When Ta₄GeC₃ (space group P6₃/mmc, #194) is calculated with DFT (PBEsol), the bulk modulus K is 264 GPa. We ran r2SCAN+rVV10 on Rh₂Ge₃Te₃ (space group P1, #1) and found that its bulk modulus K is 99 GPa. We ran r2SCAN meta-GGA on Zr₃N₄ (space group P6₃/m, #176) and found that its bulk modulus K is 183 GPa. Experiment gives Zr3N4 (cubic (c-Zr3N4), I-43d) a bulk modulus of 219 GPa. When ScHf3Pt4Ge4 (space group P-43m) is calculated with r2SCAN meta-GGA, the bulk modulus K is 153 GPa. We ran r2SCAN+rVV10 on In₂Se₅ (space group P2₁/m, #11) and found that its bulk modulus K is 18 GPa. We ran r2SCAN meta-GGA on Ti₂ON (space group P6̄2m, #189) and found that its bulk modulus K is 234 GPa. We ran r2SCAN meta-GGA on RhLi₄H₅ (space group I4/m, #87) and found that its bulk modulus K is 51 GPa. We ran r2SCAN+rVV10 on HfInKTeSe₆ (space group P312, #149) and found that its bulk modulus K is 23 GPa. We ran r2SCAN meta-GGA on CoGeSb (space group P21/c) and found that its bulk modulus K is 110 GPa. When Al₄Zn₅S₁₁ (space group P1, #1) is calculated with r2SCAN meta-GGA, the bulk modulus K is 55 GPa. We ran r2SCAN+rVV10 on AgTl₃I₄ (space group Pmmn, #59) and found that its bulk modulus K is 16 GPa. We ran r2SCAN+rVV10 on AlBa₃N₃ (space group P2₁/c, #14) and found that its bulk modulus K is 69 GPa. We ran r2SCAN+rVV10 on SnCd₁₀Mg₄Te₁₆ (space group I4̄2m, #121) and found that its bulk modulus K is 34 GPa. When Bi₅Pt₃Se (space group P31m, #157) is calculated with r2SCAN+D4, the bulk modulus K is 49 GPa. When AuPdHf₆ (space group Pm3̄, #200) is calculated with r2SCAN meta-GGA, the bulk modulus K is 135 GPa. When ReBa₂CsO₆ (space group P2₁/c, #14) is calculated with r2SCAN meta-GGA, the bulk modulus K is 56 GPa. We ran r2SCAN meta-GGA on Rh₅AsP₂ (space group I4/mmm, #139) and found that its bulk modulus K is 165 GPa. When Ni₄HfP₄ (space group P4/mmm, #123) is calculated with r2SCAN meta-GGA, the bulk modulus K is 161 GPa. We ran DFT (PBEsol) on Zr₂Sc₃CsN₆ (space group P3̄m1, #164) and found that its bulk modulus K is 165 GPa. We ran r2SCAN meta-GGA on Ca₂As₂O₇ (space group P4₁2₁2, #92) and found that its bulk modulus K is 93 GPa. We ran r2SCAN meta-GGA on Pd₂K (space group Fd3̄m, #227) and found that its bulk modulus K is 73 GPa. When Ti₂Hf₅N₈ (space group Immm, #71) is calculated with r2SCAN meta-GGA, the bulk modulus K is 256 GPa. We ran r2SCAN meta-GGA on Ru₃Th (space group Pmma, #51) and found that its bulk modulus K is 156 GPa. We ran r2SCAN+rVV10 on Ga₂MnSe₄ (space group I4̄, #82) and found that its bulk modulus K is 42 GPa. When it is measured, the bulk modulus is 44 GPa (low-pressure tetragonal phase, high-pressure X-ray diffraction). We ran r2SCAN meta-GGA on Au₇Cu₁₁Si₂ (space group C2, #5) and found that its bulk modulus K is 152 GPa. When ZnV₄Sb₂ (space group I4/mcm, #140) is calculated with r2SCAN+rVV10, the bulk modulus K is 91 GPa. When Y₃Ge₂ (space group R3̄, #148) is calculated with DFT (PBEsol), the bulk modulus K is 68 GPa. We ran r2SCAN meta-GGA on Zn₂₇Li₄TeO₃₂ (space group P4̄, #81) and found that its bulk modulus K is 116 GPa. When MoHf₃N₄ (space group Pm3̄m, #221) is calculated with r2SCAN meta-GGA, the bulk modulus K is 277 GPa. When Sr₃Ge₂Si₂Te (space group I4̄2m, #121) is calculated with r2SCAN+rVV10, the bulk modulus K is 37 GPa. When Sc₄Y₂CaSrSi₄S₄ (space group P2₁/m, #11) is calculated with r2SCAN meta-GGA, the bulk modulus K is 86 GPa. We ran r2SCAN+rVV10 on AsTeSe (space group C2/m, #12) and found that its bulk modulus K is 26 GPa.